When Pt$_{3}$Ni$_{2}$In [P4/mmm] (same cell size and shape as Pt$_{3}$Ni$_{2}$Au) is calculated with r2SCAN, the magnetic moment per atom is 0.41 Bohr magnetons per atom.
As measured, VPt3 (I4/mmm) has a saturation moment per atom of 0.025 μB (4.2 K, high-field magnetization to 150 kOe). When D022 VPt$_{3}$ is calculated with LDA, the magnetic moment per atom is 0.07 Bohr magnetons per atom.
When NbFePtPd [I-4m2] is calculated with PBEsol+SOC, the magnetic moment per atom is 0.47 Bohr magnetons per atom.
When ordered Fe$_{3}$Sn$_{0.5}$Si$_{0.5}$ [P4/mmm] is calculated with SOGGA11, the magnetic moment per atom is 1.44 Bohr magnetons per atom.
We ran SOGGA on IrWO4 [I41md] and found that its magnetic moment per atom is 0.00 Bohr magnetons per atom.
We ran AM05 on Co$_{2}$Si (dicobalt silicide) [P-62m] and found that its magnetic moment per atom is 0.50 Bohr magnetons per atom.
We ran PBEsol+SOC on Ru$_{2}$Co$_{2}$Ni [P2/m] and found that its magnetic moment per atom is 0.73 Bohr magnetons per atom.
When VAg [P4/nmm] (same cell size and shape as TiAg) is calculated with r2SCAN, the magnetic moment per atom is 0.55 Bohr magnetons per atom.
When CrIr$_{3}$ [Pm-3m] is calculated with WC, the magnetic moment per atom is 0.28 Bohr magnetons per atom.
When GdGaO3 [R-3c] is calculated with PBEsol+SOC, the magnetic moment per atom is 1.39 Bohr magnetons per atom.
When MnGaSn [I4mm] is calculated with WC (remark: not the ground state), the magnetic moment per atom is 0.46 Bohr magnetons per atom.
When defect chalcopyrite manganese gallium selenide is calculated with r2SCAN, the magnetic moment per atom is 0.71 Bohr magnetons per atom.